Calculated properties

[r2SCAN] GeLaTa [P4/nmm], at the lattice parameters of LaZrGe: density of states within about 0.2 eV of the Fermi level = 0.833 states/eV per atom, Drude plasma energy (mean over directions) = 2.440 eV, Drude plasma energy (in the basal plane) = 2.693 eV, Drude plasma energy (along c) = 1.831 eV, resistivity times mean free path, ρλ (mean over directions) = 30.73 10⁻¹⁶ Ω m², resistivity times mean free path, ρλ (in the basal plane) = 26.39 10⁻¹⁶ Ω m²
[LDA] IrSn2 [Fm-3m]: volume = 21 Å³/atom; vs experimental value: volume 21.22 Å³/atom (diffraction)
[r2SCAN] chalcostibite copper antimony disulphide: lowest optical phonon at the zone centre (negative if imaginary) = 35.16 cm⁻¹
[HSE06] Ag2CsKS4Zr [P2], +1.2% (010) biaxial strain: computed band gap = 2.9 eV
[PBEsol] S2Se2TiZn2 [Fmm2]: lowest optical phonon at the zone centre (negative if imaginary) = 63.07 cm⁻¹
[HSE06] hafnium titanate (HfTiO4) [I41md], +1.2% strain applied along the [001] axis: lowest optical phonon at the zone centre (negative if imaginary) = -40.66 cm⁻¹
[PBEsol] Mg2SSe [P-4m2], +1.2% strain applied along the [001] axis: volume = 24 Å³/atom
[PET-OMat-S (machine-learned potential)] ZrAgGa [Amm2]: shear modulus (Hill average) = 45.74 GPa, Young's modulus (Hill average) = 119.8 GPa, highest zone-centre vibration of the computed cell = 208.7 cm⁻¹, Poisson's ratio (Hill average) = 0.310, longitudinal speed of sound in a polycrystal = 4.549 km/s, transverse speed of sound in a polycrystal = 2.388 km/s
[HSE06] monoclinic nickel diphosphide, +1.5% (010) biaxial strain (remark: doubtful: the k-points may have missed a band edge, or a crossing of bands): computed band gap = 1.3 eV; vs experimental value: unstrained NiP2 (C2/c): optical gap 0.73 eV (300 K, direct)
[PBEsol] CdHg3SSe2Te [Cm]: volume = 29 Å³/atom
[HSEsol] rock-salt zirconium(IV) carbide: computed band gap = 0.0 eV
[WC] rhombohedral erbium oxide fluoride: largest spin moment on one atom = 2.869 μB
[SevenNet-0 (machine-learned potential)] Fe2Mn2Ni [I4mm], +1% strain along [001], no Poisson relaxation (remark: without LO-TO splitting): highest zone-center phonon frequency = 406 cm-1
[r2SCAN] Cd4S4TeZn [I-4m2]: computed smallest direct gap = 0.965 eV
[PBEsol+DMFT] O3TiZr5 [P31m]: largest lasting moment of a d shell in the paramagnet = 0.063 μB, largest instantaneous moment of a d shell = 1.492 μB, mass enhancement of the quasiparticles = 1.050
[r2SCAN] C3N6Sc2 [C2/m]: transverse speed of sound in a polycrystal = 4.493 km/s, elastic Debye temperature = 672.0 K
[r2SCAN] Ti3C2P [P63/mmc]: density = 4.678 g/cm³, mean distance to the nearest neighbour = 2.207 Å, lattice constant a = 3.153 Å, lattice constant c = 16.38 Å, mean distance from the Ti site to its first shell of neighbours = 2.173 Å
[r2SCAN] CaY2F8 [C2/m]: lowest optical phonon at the zone centre (negative if imaginary) = 58.69 cm⁻¹
[LAK] CdZn2SeTe2 [P2], -1.2% uniaxial strain along [010]: computed smallest direct gap = 1.081 eV
[LDA] AuPtRuV [Pmmm]: density of states within about 0.4 eV of the Fermi level = 1.020 states/eV per atom, spin polarisation near the Fermi level = 40.20 %, largest spin moment on one atom = 0.893 μB
[PBEsol] YScAlN3 [P3m1], +0.8% uniaxial strain along [1-100]: lowest optical phonon at the zone centre (negative if imaginary) = 144.6 cm⁻¹, mean lattice thermal conductivity at 300 K = 7.691 W/(m K), lattice thermal conductivity across the c axis at 300 K = 7.913 W/(m K), lattice thermal conductivity along the c axis at 300 K = 7.246 W/(m K), mean lattice thermal conductivity at 300 K with a single isotope of each element = 7.692 W/(m K)
[HSE06] InGa5P4As2 [P1]: mean electron effective mass = 0.11 m_e
[DD-RSH-CAM] Au2CuPS4 [I-4]: computed band gap = 1.5 eV
[HSE06] Br6Cs2MgSr [Fm-3m]: volume = 37 Å³/atom
[WC] WMoGeSi3 [Amm2]: density of states within about 0.2 eV of the Fermi level = 0.103 states/eV per atom
[PBEsol] As3In5N2 [R3m], under 3 GPa pressure: lowest optical phonon at the zone centre (negative if imaginary) = 24.60 cm⁻¹
[HSE06] PtTa2 [P4/nmm]: density of states within about 0.4 eV of the Fermi level = 0.616 states/eV per atom, highest zone-centre vibration of the computed cell = 189.9 cm⁻¹
[vdW-DF2] BaO8PdV2 [P-3]: lowest optical phonon at the zone centre (negative if imaginary) = 71.59 cm⁻¹
[PBEsol] Ag2HgSnS2Se2 [Fmm2], -2.4% biaxial strain in the (001) plane: lowest optical phonon at the zone centre (negative if imaginary) = 18.74 cm⁻¹
[r2SCAN] CuNi2Ta [P4/mmm]: volume = 13 Å³/atom
[MACE-MPA-0 (machine-learned potential)] Mg2NbPd3 [P4/mmm], -1% (100) biaxial strain: volume = 16 Å³/atom
[EV93] HI2Rb [I4/mcm], at the lattice parameters of CsHI2: mean electronic relative permittivity = 2.929, long-wavelength refractive index (mean over directions) = 1.712, birefringence (extraordinary less ordinary index) = -0.240